Formula; Symmetry; Method; Atomic volume [A^3/atom]; expt.
Mg4Rh4PbSi3; I4mm; r²SCAN; 17.3; -
Ca2AgZn; P4/mmm; GGA-PBEsol; 23.9; -
Zr2TiAu; P4/mmm; r²SCAN; 20.0; -
BaAgAl3; I4mm; MS1; 23.4; -
BaMgIn3; I4mm; MS-B86bl; 30.0; -
CuGe2As3; Cc; r²SCAN; 22.0; -
Zn3Ta2O8; Cmce; r2SCAN+D3(BJ)-ATM; 12.0; Zn3Ta2O8 (C2/c): volume 12.26 Å³/atom (diffraction)
Ba2AgSbO6; I4/m; N12; 14.4; -
AlB3P2As2; Cmm2; r²SCAN; 14.9; -
TaV4; I4/m; r²SCAN; 14.3; -
Nb2SiSb3; P-4m2; SevenNet-l3i5 (machine-learned potential); 20.5; -
RbCd4P2As; R-3m; GGA-PBEsol; 25.2; -